We ran DFT (r2SCAN) on SrSnZr2O6 in No. 146 (P = 8 GPa) (remark: doubtful) and found that its directional harmonic mean hole mass ⟨1/mh*⟩⁻¹ is 2.995 mₑ. When Ga2S3 in R-3m (at 6 GPa) is calculated with HSE06+D3(BJ), the calculated band gap Eg is 0.46 eV. Measurements on Ga2S3 (Cc) at ambient pressure find a band gap of 2.8 eV. When UAg2 in No. 63 is calculated with SevenNet-0 (machine-learned potential), the formation enthalpy is 0.46 eV/atom. We ran PET-MAD-S 1.6 (machine-learned potential) on ZrAgF6 in No. 225 and found that its lowest optical phonon frequency at Γ (imaginary shown as negative) is 30.94 cm^-1. When PtNi3Ge2 in No. 99 is calculated with PET-OMat-S (machine-learned potential), the K0 is 173 GPa. When Cu6AuSn in No. 187 is calculated with DFT (PBEsol), the mean density of states in a window of roughly ±0.2 eV centred on EF is 0.331 states/eV per atom, the shear modulus (VRH average) is 38.33 GPa, the E_VRH is 106.0 GPa, the stiffness matrix element C11 is 203.9 GPa, the stiffness matrix element C12 is 138.8 GPa and the stiffness matrix element C13 is 108.0 GPa. We ran TASK on NaAg3ZrSe2S2 in No. 35 and found that its calculated band gap Eg is 2.63 eV. When CaCdMo2O8 in I-4 is calculated with DFT (PBEsol), the calculated Eg^dir is 2.658 eV. When MgZn4S4Te in No. 119 is calculated with DFT (r2SCAN), the calculated density is 4.119 g/cc, the mean nearest-neighbour distance is 2.394 Å, the lattice parameter a is 3.966 Å, the lattice parameter c is 27.76 Å and the average Zn-site bond length (4 nearest neighbors) is 2.420 Å. We ran DFT (PBEsol) on Sc6Ru3Pd2 in No. 71 and found that its lowest optical phonon frequency at Γ (imaginary shown as negative) is 95.87 cm^-1. We ran r²SCAN+D3(BJ) on GeSn3S6Te2 in P3m1 and found that its mean density of states in a window of roughly ±0.4 eV centred on EF is 0.235 states/eV per atom. We ran PET-OMat-S (machine-learned potential) on SrEu4Ag5 in P4/mmm (on the lattice of SrCa4Ag5) and found that its shear modulus (VRH average) is 15.96 GPa, its E_VRH is 42.68 GPa, its stiffness matrix element C11 is 56.34 GPa, its stiffness matrix element C12 is 37.73 GPa, its stiffness matrix element C13 is 37.40 GPa and its stiffness matrix element C33 is 55.44 GPa. We ran LDA+U on MnGeI4 in No. 12 and found that its max. atomic spin moment ms is 4.541 μB. When Sr2MgSn3 in No. 8 is calculated with hybrid DFT (HSE06), the calculated band gap Eg is 0.00 eV. When Co4NiSi5 in No. 83 is calculated with SOGGA (remark: doubtful: it includes the strain energy of another functional's geometry), the formation enthalpy is -0.60 eV/atom. We ran PBEsol+D3(BJ) on C8H6Se2 in No. 14 and found that its calculated band gap Eg is 2.16 eV. When AgSeO2F in No. 11 is calculated with mBJ (remark: doubtful), the CBM effective mass is 0.94 mₑ. We ran MACE-MPA-0 (machine-learned potential) on Ca2BiI in R-3m and found that its volume per atom is 37.3 Å3/atom. We ran PBEsol+D3(BJ) on C20H12As4S4 in No. 15 and found that its directional harmonic mean hole mass ⟨1/mh*⟩⁻¹ is 3.428 mₑ. We ran DFT (PBEsol) on ScWCr in No. 74 (remark: doubtful) and found that its mean nearest-neighbour distance is 2.702 Å and its lattice parameter c is 7.221 Å. When InGa2Al3As6 in P3m1 is calculated with DFT (r2SCAN), the volume per atom is 23.7 Å3/atom. We ran BEEF-vdW on Eu2BiSb2 in No. 71 (uniaxially strained by +2% along [010]) and found that its magnetic moment per atom is 2.73 μB/atom. We ran DFT (r2SCAN) on Ca8CuNi3 in Pm and found that its calculated band gap Eg is 0.00 eV. We ran r²SCAN-L on TiCuB in No. 63 and found that its volume per atom is 10.9 Å3/atom. When ZrHfGaC in No. 156 is calculated with r²SCAN+rVV10, the mean density of states in a window of roughly ±0.4 eV centred on EF is 0.321 states/eV per atom. When Hf2CAs in No. 194 (biaxially strained by -2% in the (0001) plane) is calculated with HISS, the mean density of states in a window of roughly ±0.2 eV centred on EF is 0.365 states/eV per atom, the E(ε) − E(0) is 12.72 meV atom⁻¹ and the mean biaxial stress (tension positive) is -6.949 GPa. When β-PbO in Pbcm (+1.2% biaxial strain in the (100) plane) is calculated with rev-vdW-DF2, the volume per atom is 20.0 Å3/atom. Measurements on unstrained PbO (Pbcm) find a volume of 19.30 Å³/atom (diffraction). We ran SevenNet-0+D3(BJ) (machine-learned potential) on Cs3RbSe2 in Fmmm and found that its volume per atom is 47.7 Å3/atom. We ran PET-OMat-S (machine-learned potential) on Hf6PtSn in No. 147 (biaxially strained by +3% in the (0001) plane) and found that its volume per atom is 21.5 Å3/atom. When MnTe2 in Cmce (+1.6% biaxial strain in the (001) plane, other dimensions held) is calculated with hybrid DFT (HSE06), the max. atomic spin moment ms is 3.905 μB. Measurements on unstrained MnTe2 (pyrite, Pa-3) find an ordered moment of 5 μB (for Mn). When CH2As4 in No. 1 is calculated with DFT (LDA) (remark: doubtful), the CBM effective mass is 0.36 mₑ. We ran DFT (PBEsol) on V2CSb in P63/mmc (on the lattice of Ti2CSb) and found that its calculated band gap Eg is 0.00 eV.